* Mn<sub>3</sub>Al [Fm-3m]: r²SCAN (remark: not the ground state; doubtful) net magnetic moment μ 1.56 μB per atom
* diiron phosphide [I4/mcm]: r²SCAN+rVV10 net magnetic moment μ 1.07 μB per atom; vs observed: Fe2P (hexagonal, P-62m): saturation moment per atom = 0.98 μB
* PdRuF<sub>6</sub> [R-3], (0001) plane strained biaxially by -1%: PBEsol+SOC (remark: doubtful: a missing or small moment may come from starting with too little spin, or none) net magnetic moment μ 0.19 μB per atom
* FeC2N2S2 [C2/m], -1.5% uniaxial strain along [100]: r²SCAN (remark: not the ground state) net magnetic moment μ 0.57 μB per atom
* TiAl3-type VPt<sub>3</sub>, +1.5% strain along [110], no Poisson relaxation: r²SCAN net magnetic moment μ 0.27 μB per atom; vs observed: unstrained VPt3 (I4/mmm): saturation moment per atom = 0.025 μB (4.2 K, high-field magnetization to 150 kOe)
* SrCr<sub>2</sub>C<sub>2</sub> [I4/mmm]: HISS net magnetic moment μ 1.20 μB per atom
* MnRh<sub>2</sub>Al<sub>3</sub> [P4/mmm], +3% biaxial strain in (110), no Poisson relaxation: HSE (remark: doubtful: the cells may be in different spin or electronic states, so their differences needn't come from the stated change) net magnetic moment μ 0.57 μB per atom
* Fe<sub>3</sub>Al<sub>2</sub>Pb [P-6m2]: AM05 net magnetic moment μ 0.93 μB per atom